NbWSi4 (space group #38) (-1.2% equibiaxial strain in (010)) was studied in r2SCAN meta-GGA, where its longest Si–neighbour distance in the first coordination sphere equals 3.337 Å and its strain perpendicular to the (010) plane equals 0.958 %.
TiWSn4 (space group #43) (+1.5% equibiaxial strain in (001)) was studied in DFT (PBEsol), where its density of states N(E) averaged over approximately E_F ± 0.4 eV equals 0.586 states/eV per atom, its strain energy per atom equals 5.812 meV per atom and its mean in-plane stress σ_∥ (positive = tensile) equals 3.030 GPa.
In the lab, unstrained GaN (P63mc) shows an electronic permittivity of 5.35. In the lab, unstrained GaN (hexagonal, P63mc) shows a refractive index of 2.4. Within DFT (PBE), wurtzite gallium mononitride (shear strain of +5.4% between the [0001] and [11-20] directions) is found to have a lowest zone-center optical phonon frequency (negative if imaginary) of 137.5 cm-1, an ε_∞ (isotropic average) of 6.025 and a long-wavelength refractive index n_∞ averaged over polarisation directions of 2.455.
Li2TiWO6 (space group #146) was studied in DFT (PBE), where its hole effective mass (harmonic mean over directions) equals 1.890 m_e.
Ga3AlO6 (space group R3) (+3% biaxial strain in the (0001) plane) was studied in DFT (PBE), where its strain perpendicular to the (0001) plane equals -1.844 %.
Within r2SCAN+D3(BJ), CuZn2O3 (space group P63mc) (remark: doubtful) is found to have a density of states N(E) averaged over approximately E_F ± 0.4 eV of 0.493 states/eV per atom.
As measured, unstrained YTaO4 (C2/c) has a band gap of 5.0 eV (transmittance). Within HSE06 hybrid DFT, M'-type yttrium orthotantalate (-2.25% biaxial (001) strain at constant perpendicular cell length) is found to have a calculated E_g^dir of 6.048 eV.
Within MACE-MPA-0 (machine-learned potential), Cd5Zn2SSe6 (space group R3m) (+3% biaxial strain in the (10-10) plane) is found to have a strain energy per atom of 10.63 meV per atom and a mean in-plane stress σ_∥ (positive = tensile) of 2.044 GPa.
Within MS2, CoCuSi2 (space group #31) is found to have a density of states N(E) averaged over approximately E_F ± 0.2 eV of 0.370 states/eV per atom.
Sn2Si2Ge3C (space group #42) was studied in DFT (PBE), where its lattice parameter a equals 7.849 Å, its b-axis lattice constant equals 7.987 Å, its length of lattice vector c equals 11.14 Å, its density ρ equals 4.980 g/cc and its mean nearest-neighbour (NN) spacing equals 2.224 Å.
Within DFT (PBE), ordered Zr0.5Ti0.5As (space group #187) (ordered P-6m2 structure with 9% unlike-atom pairs) (remark: doubtful: it includes the strain energy of another functional's geometry) is found to have a configurational energy relative to the ordered P-6m2 structure containing 27% unlike pairs of 3.884 meV per atom.
As measured, Co (Fm-3m) has a volume of 11.13 Å³/atom (diffraction). cobalt metal (Co) (space group #227) was studied in MEAM (force field), where its atomic volume equals 11.5 A^3/atom.
ordered WS0.75Se1.25 (space group #156) was studied in PBE+D3(BJ), where its lattice parameter a equals 3.229 Å, its length of lattice vector c equals 25.07 Å, its density ρ equals 8.997 g/cc, its mean nearest-neighbour (NN) spacing equals 2.482 Å, its min. Se–1NN distance equals 2.525 Å and its longest Se–neighbour distance in the first coordination sphere equals 2.532 Å.
Within EAM (force field), TiTaCo8Cu2 (space group R3m) (-3% uniaxial strain along [0001], other dimensions held) is found to have a strain energy per atom of 9.749 meV per atom and an axial stress under uniaxial loading (tensile positive) of -8.599 GPa.
Within DFT (PBEsol), LiGaW2O8 (space group #13) (shear strain of +4.5% between the [001] and [010] directions) is found to have a mean nearest-neighbour (NN) spacing of 1.858 Å, a min. Ga–1NN distance of 1.908 Å and a longest Ga–neighbour distance in the first coordination sphere of 2.149 Å.
gadolinium orthoaluminate (GdAlO3) (space group #167) (uniaxial [1-100] strain of +1%) was studied in MACE-MPA-0+D3(BJ) (machine-learned potential), where its strain energy per atom equals 0.952 meV per atom and its axial stress under uniaxial loading (tensile positive) equals 2.950 GPa.